First-principles data

Within r2SCAN, IrFeV2 (space group P-3c1, No. 165) is found to have a calculated band gap of 0.00 eV. Within r2SCAN, MgAgLaSe3 (space group C2/m, No. 12) is found to have a calculated band gap of 1.27 eV. ordered CdTe0.25Se0.75 (space group P-4m2, No. 115) was studied in HSE06, where its calculated band gap equals 1.35 eV. Ba4Gd3Y5O15 (space group Pm) was studied in HSE06, where its calculated band gap equals 0.82 eV. In experiments on MnO (Fm-3m), the band gap is 4.13 eV (powder, UV-vis spectroscopy). MnO (space group R-3m, No. 166) was studied in HSE06, where its calculated band gap equals 2.96 eV. Within HSE06, Zr4Sc2O8Se2S (space group P3m1, No. 156) is found to have a calculated band gap of 2.14 eV. Within r2SCAN+rVV10, InLiS (space group P4/nmm, No. 129) is found to have a calculated band gap of 0.52 eV. PtBa2O2 (space group I4/mmm, No. 139) was studied in HSE06, where its calculated band gap equals 1.62 eV. FeAsTe (space group P21/c, No. 14) was studied in HSE06, where its calculated band gap equals 1.54 eV. Within r2SCAN, VSr3Sb3 (space group C2/m, No. 12) is found to have a calculated band gap of 0.00 eV. Within r2SCAN, GaZnYO4 (space group C2/c, No. 15) is found to have a calculated band gap of 2.92 eV. NbCaO3F (space group Pna21, No. 33) was studied in HSE06, where its calculated band gap equals 5.60 eV.